Simulation summary

## Cs2PbSnI6 (space group P4/m), (001) biaxial strain, ε = -1.2%
PBEsol results
unit-cell edge length a: 8.457 Å
c lattice constant: 6.354 Å
theoretical density: 4.944 g/cm³
mean nearest-neighbour (NN) spacing: 3.254 Å
shortest Cs nearest-neighbour distance: 3.844 Å
maximum first-shell bond length around cesium: 4.229 Å

## cubic AlBiO3, at 10 gigapascals
r²SCAN results
volume per atom: 10 Å3/atom

## Cd2AsVO6 (space group Cmc21)
r²SCAN results
largest local spin magnetic moment μ_spin: 1.790 μB

## Hg2SSe (space group Cm)
PBE results
ΔE_f: -0.4 eV atom⁻¹

## zincblende Si0.5Ge0.5, (110) biaxial strain, ε = -0.8%
PBE results
remark: without LO-TO splitting
highest optical phonon frequency at Γ: 404 cm⁻¹
measured: Si0.5Ge0.5 (diamond-type random alloy, Fd-3m): highest zone-centre phonon = 490 cm⁻¹ (film, 300 K, Raman scattering)

## WVS4 (space group P-6m2)
MS2 results
electronic density of states near the Fermi level (within about 0.2 eV): 0.149 states/eV per atom
electron spin polarization in an energy window around E_F: -56.16 %
largest local spin magnetic moment μ_spin: 0.850 μB

## ordered Ca0.75Sr0.25 (space group Pm-3m)
SCAN results
volume per atom: 46 Å3/atom

## TiYO3 (space group P3m1), at 20 gigapascals
PBE results
unit-cell edge length a: 3.429 Å
c lattice constant: 5.281 Å
theoretical density: 5.705 g/cm³
mean nearest-neighbour (NN) spacing: 2.079 Å
shortest O nearest-neighbour distance: 1.964 Å
maximum first-shell bond length around oxygen: 2.826 Å

## ordered Ga0.5Al1.5O3 (space group R-3), +2% uniaxial strain parallel to [11-20]
PBE results
volume per atom: 9 Å3/atom

## ordered Ga0.8Al0.2P (space group R3m), (0001) biaxial strain, ε = -2.25%
LDA results
perpendicular strain ε_⊥ along the (0001) normal: 1.147 %

## TaVS5 (space group I4mm), at 4 gigapascals
PBEsol results
volume per atom: 29 Å3/atom

## La2HfN2S2 (space group P-6m2)
r²SCAN results
ΔE_f: -1.7 eV atom⁻¹

## InNbO2Te2 (space group P21), +2% strain along [001], no Poisson relaxation
HSE06@PBE results
calculated E_g (direct): 1.084 eV

## ordered CdSe0.5Te0.5 (space group P3m1)
PBE+D3(BJ) results
arithmetic mean of the Voigt and Reuss shear moduli: 12.66 GPa
E_Hill: 34.71 GPa
energy relative to the R3m phase: 3.42 meV per atom

## Ta2MoN3 (space group P-6)
PBEsol results
volume per atom: 11 Å3/atom

## ordered Si2.5Ge0.5C2 (space group R3m), at 5 gigapascals
PBE results
remark: doubtful: the cell's symmetry or starting geometry may have kept it from a lower structure
electronic density of states near the Fermi level (within about 0.2 eV): 0.229 states/eV per atom

## Cu2SnHfO4 (space group Cm), on the lattice of Cu2SnGeO4
LDA results
electronic density of states near the Fermi level (within about 0.2 eV): 0.265 states/eV per atom

## Sc3V3Tl2C2 (space group P-4m2), +1% biaxial strain in the (110) plane, other dimensions held
LDA results
calculated electronic band gap: 0.0 eV

## CoNi2Cu (space group R3m)
MACE-MPA-0 (machine-learned potential) results
volume per atom: 11 Å3/atom

## Ta2VMoP4 (space group Pm), -2% uniaxial strain parallel to [010]
PBE results
volume per atom: 15 Å3/atom

## β-lithium sulfate (space group P21/c), -1% uniaxial strain parallel to [010]
RPBE results
calculated electronic band gap: 5.9 eV

## ordered MgS0.25Se0.75 (space group Pm), -2.4% uniaxial strain parallel to [001]
HSE06@PBE results
calculated E_g (direct): 3.693 eV

## ZnGeN2 (space group R3m), at 3 GPa
PBEsol results
unit-cell edge length a: 3.168 Å
c lattice constant: 15.67 Å
theoretical density: 6.072 g/cm³
mean nearest-neighbour (NN) spacing: 1.872 Å
shortest Zn nearest-neighbour distance: 1.945 Å
maximum first-shell bond length around zinc: 2.059 Å

## KLaZr2O6 (space group Amm2)
HSE06@PBE results
calculated E_g (direct): 5.489 eV